Compound  Symmetry  Case  Functional  Computed band gap Eg [eV]  observed
tetragonal Hg1 Pb1 S2  P-4m2  -  GW (G0W0 from PBE)  1.12  -
orthorhombic Cu2 Pt1  Immm  -  AM05  0.00  -
hexagonal N2 Nb1 S1 Y1  P-6m2  -0.5% uniaxial strain along [0001]  PBE0@PBE  1.82  -
tetragonal Al2 Co1 Ru1  P4mm  -  revTPSS  0.00  -
tetragonal Pd2 Ti1 Zn1  P4/mmm  +1% biaxial strain in the (001) plane  RPBE  0.00  -
cubic Cu  Fm-3m  at 16 GPa  DFT (LDA)  0.00  Cu (Fm-3m) at ambient pressure: band gap = 0 eV (a metal, no gap)
beta-Ge3N4  -  +1.5% biaxial strain in the (0001) plane  HSE06@PBE  3.23  -
monoclinic In1 N4 Sc2 Y1  P2/m  -  DFT (PBEsol)  0.69  -